PBEsol predicts that In2CrTeO8 (#65) has an atomic volume of 11.7 Å³/atom.
r2SCAN+rVV10 gives Mn8Si (#139) an atomic volume of 10.5 Å³/atom.
r2SCAN gives Ca4Se3 (R-3m) an atomic volume of 29.1 Å³/atom.
HSE06+D3 gives 1T-PtS2 an atomic volume of 18.5 Å³/atom. In the lab, it shows a volume of 18.26 Å³/atom (diffraction).